{"compound": "β-GeS2", "method": "vdW-DF3-opt2", "volume [Å³/atom]": 25, "measured": "volume = 25.78 Å³/atom (diffraction)"}
{"compound": "CuFeSe2", "space_group": "P-42m", "method": "HSE06+D3", "remark": "D3 may have made this false; in its own antiferromagnetic order", "net moment [μB/atom]": 0.0}
{"compound": "Cd12Ge17B8O58", "space_group": "P-4, tetragonal", "method": "LAK", "volume [Å³/atom]": 11, "measured": "volume = 11.02 Å³/atom (293 K, diffraction)"}
{"compound": "half-Heusler HfCoSb", "method": "rev-vdW-DF2", "volume [Å³/atom]": 18}
{"compound": "rutile TiO2", "method": "BLYP", "lattice constant a [Å]": 4.685, "lattice constant c [Å]": 2.985, "measured": "a = 4.58, c = 2.95 Å (rutile)"}
{"compound": "B6O", "space_group": "R-3m, rhombohedral", "method": "GGA-PBE", "bulk modulus [GPa]": 227, "measured": "bulk modulus = 181 GPa"}
{"compound": "NaCl-type CsF", "method": "HSE", "calculated least direct gap [eV]": 7.54}
{"compound": "quartz-type GaAsO4", "method": "r²SCAN", "lattice constant a [Å]": 4.999, "lattice constant c [Å]": 11.439, "measured": "a = 5 Å (low quartz type)"}
{"compound": "1T-PtS2", "space_group": "P-3m1", "method": "r2SCAN+rVV10", "remark": "the highest of several in any direction", "LO phonon at Γ [cm⁻¹]": 328}
{"compound": "KAg2PS4", "space_group": "I-42m", "method": "r²SCAN", "energy of formation [eV/atom]": -0.6}
{"compound": "CoF2", "space_group": "P42/mnm", "method": "optB88-vdW", "remark": "in its own antiferromagnetic order", "net moment [μB/atom]": 0.0}
{"compound": "C15 CaAl2", "space_group": "Fd-3m, cubic", "method": "PET-OMATPES (a learned potential that was trained on r2SCAN), at its own relaxed structure and not DFT's", "energy of formation [eV/atom]": -0.4, "measured": "formation enthalpy = -100 kJ/mol"}
{"compound": "Heusler Pd2ZrAl", "space_group": "Fm-3m, cubic", "method": "revPBE", "volume [Å³/atom]": 17}
{"compound": "Cr3C2", "space_group": "Pnma", "method": "vdW-DF-cx", "elastic constant C33 [GPa]": 534, "elastic constant C44 [GPa]": 245, "elastic constant C66 [GPa]": 258}
{"compound": "Bi7O5F11", "space_group": "C2, monoclinic", "system": "structure relaxed at the r²SCAN level", "method": "LC-ωPBE", "calculated band gap [eV]": 10.4, "measured": "band gap = 4.05 eV (UV-vis diffuse reflectance)"}
{"compound": "Re2C", "space_group": "P6_3/mmc, hexagonal", "method": "rVV10", "elastic constant C33 [GPa]": 893, "elastic constant C44 [GPa]": 236, "elastic constant C66 [GPa]": 242}
{"compound": "YB6", "space_group": "Pm-3m", "method": "revTPSS", "energy of formation [eV/atom]": -0.4}
{"compound": "rutile MgF2", "space_group": "P4_2/mnm, tetragonal", "method": "PET-OMATPES (a learned potential that was trained on r2SCAN), at its own relaxed structure and not DFT's", "energy of formation [eV/atom]": -3.8, "measured": "formation enthalpy = -1102 kJ/mol (sellaite, 298 K)"}
{"compound": "MnP-type IrSi", "method": "SCAN", "lattice constant a [Å]": 5.493, "lattice constant b [Å]": 3.273, "lattice constant c [Å]": 6.195, "measured": "a = 5.558, b = 3.211, c = 6.273 Å (diffraction, on the paper's own axes)"}
{"compound": "Rb4Ge(P2S6)2", "space_group": "C2/c, monoclinic", "method": "r2SCAN+D3", "lattice constant a [Å]": 12.192, "lattice constant b [Å]": 8.001, "lattice constant c [Å]": 23.540, "cell angle β [degrees]": 100.24}
{"compound": "gamma′-Ni3Al", "space_group": "Pm-3m", "method": "GGA-PBE", "elastic constant C33 [GPa]": 246, "elastic constant C44 [GPa]": 132, "elastic constant C66 [GPa]": 132, "measured": "C44 = 125.8 GPa (cubic, single crystal)"}
{"compound": "α-GeTe", "space_group": "R3m, rhombohedral", "method": "r2SCANh", "calculated band gap [eV]": 0.8, "measured": "band gap = 0.6 eV (distorted rock salt)"}
{"compound": "CsYZnSe3", "space_group": "Cmcm, orthorhombic", "method": "GGA-PBE", "calculated band gap [eV]": 2.1, "measured": "optical gap = 2.29 eV (orthorhombic, (001) face)"}
{"compound": "otavite (CdCO3)", "method": "GGA-PBE", "elastic constant C33 [GPa]": 93.8, "elastic constant C44 [GPa]": 29.0, "elastic constant C66 [GPa]": 39.8}